Simulation summary

formula  space group  system  method  remark  ΔE$_{f}$ [eV/atom]  measured
monoclinic Cd$_{12}$Se$_{9}$Te$_{2}$S  Cm, no. 8  -  PET-OMat-S (machine-learned potential)  -  -0.59  -
trigonal V$_{2}$NbB$_{3}$  P$\bar{3}$m1, no. 164  -  PBE  -  -0.46  -
W2Co2BP  Pmn21  -  PBEsol  -  -0.49  -
monoclinic Hg$_{4}$Zn$_{4}$SeS$_{3}$Te$_{4}$  Pm, no. 6  -  PET-MAD-S 1.6 (machine-learned potential)  -  -0.43  -
BiSb3S3Te3  Cm  -  SevenNet-0+D3(BJ) (machine-learned potential)  -  -0.26  -
Sn3SSe5  P31m  sheet, 1 layer  PET-OMat-S+D3(BJ) (machine-learned potential)  -  -0.31  -
monoclinic MgZn$_{3}$S$_{3}$Se  Cm, no. 8  -  PET-MAD-S 1.6 (machine-learned potential)  -  -1.12  -
hexagonal Ni$_{6}$CuAg$_{2}$In$_{3}$  P$\bar{6}$m2, no. 187  -  PBEsol  -  0.08  -
orthorhombic PtNiSi$_{2}$  Pmn2$_{1}$, no. 31  -  PET-OMat-S (machine-learned potential)  -  -0.55  -
In3Ga5P6AsSb  Cm  -  MS2  doubtful: it includes the strain energy of another functional's geometry  -0.26  -
trigonal Ag$_{2}$Cr$_{3}$Se$_{4}$S$_{2}$Te  P3, no. 143  -  MACE-MPA-0 (machine-learned potential)  -  -0.33  -
NaLiCa6N2  P-6m2  -  PBE+D3(BJ)  doubtful: it includes the strain energy of another functional's geometry  -0.44  -
monoclinic Sb$_{7}$AsS$_{12}$  Pm, no. 6  -  PBE+D3(BJ)  -  -0.36  -
cubic LiMg$_{4}$B$_{3}$N$_{6}$  Im$\bar{3}$m, no. 229  -  PET-OMat-S (machine-learned potential)  -  -0.81  -
cubic Mn$_{3}$Al  Fm$\bar{3}$m, no. 225  -  SevenNet-l3i5 (machine-learned potential)  not the ground state  -0.12  -
ZrTiSi2  Pmn21  -  LDA  doubtful: it includes the strain energy of another functional's geometry  -0.91  -
YInN2  P3m1  -  PBEsol  -  -0.80  -
Ga5AlPN5  Cm  -  PBE  -  -0.49  -
cubic FeCo$_{8}$Se$_{8}$  Fm$\bar{3}$m, no. 225  -  r2SCAN  doubtful: it includes the strain energy of another functional's geometry  -0.16  -
hexagonal ZnS  -  -  PET-OMAD-S+D3(BJ) (machine-learned potential)  -  -0.87  ZnS (F-43m): formation enthalpy = -206.1 kJ/mol
KHg2  Imma  -  PET-MAD-S 1.6 (machine-learned potential)  -  -0.29  formation enthalpy = -0.267 eV/atom (orthorhombic, 298 K)
orthorhombic ScAlNb$_{2}$O$_{8}$  C222, no. 21  -  MACE-MPA-0 (machine-learned potential)  -  -2.99  -
orthorhombic InGaAlP$_{3}$  Imm2, no. 44  -  PET-MAD-S 1.6 (machine-learned potential)  -  -0.53  -
scheelite-type PbMoO$_{4}$  -  -  PBEsol  -  -1.87  formation enthalpy = -1051.9 kJ/mol (wulfenite, 298.15 K)